Task: estimate the rev-vdW-DF2 result for AlAuLiCa (Cmc21, #36).
Answer: mean density of states in a window of roughly ±0.2 eV centred on E_F 0.464 states/eV per atom

Q: What does DFT (PBEsol) give for AlAgSiO4 (I-4, #82)?
A: The G_VRH is 32.19 GPa, the E_VRH is 85.07 GPa, the elastic stiffness coefficient c11 is 121.9 GPa, the elastic stiffness coefficient c12 is 56.73 GPa and the elastic stiffness coefficient c13 is 63.72 GPa.

Task: estimate the DFT (PBEsol) result for CuNbHf (P4/nmm, #129).
Answer: calculated electronic band gap 0.00 eV

Q: What does r²SCAN+rVV10 give for NbWS2Te2 (P-6m2)?
A: The lowest Γ-point phonon frequency excluding acoustic modes (imaginary reported as negative) is 26.34 cm⁻¹.

Q: What does M05-2X give for Ag2KPO3S (Cm, #8)?
A: The calculated electronic band gap is 5.51 eV.

Q: What does DD-r²SCANH give for K3H2F (I4/mmm, #139)?
A: The calculated electronic band gap is 7.23 eV.

Task: estimate the hybrid DFT (HSE06) result for NaRb2AsF6 (Fm-3m, #225).
Answer: calculated electronic band gap 5.99 eV

Q: What does DFT (r2SCAN) give for Mo2SiC (Imm2, #44)?
A: The mean density of states in a window of roughly ±0.2 eV centred on E_F is 0.522 states/eV per atom and the ⟨v_F⟩ is 4.079 10⁵ m/s.

Task: estimate the BEEF-vdW result for Ir7Ta (Fm-3m, #225).
Answer: atomic volume 14.9 Å3/atom

Q: What does DFT (r2SCAN) give for PtCo3Si8 (Pm-3m, #221)?
A: The E_form is -0.42 eV per atom.

Q: What does SOGGA give for Y3Cu2 (Cmmm)?
A: The mean density of states in a window of roughly ±0.2 eV centred on E_F is 1.008 states/eV per atom.

In the lab, FeSe2 (Pnnm) at ambient pressure shows a volume of 16.51 Å³/atom (148 K, diffraction).
Q: What does DFT (r2SCAN) give for ferroselite (FeSe2) (P = 2 GPa)?
A: The atomic volume is 16.2 Å3/atom.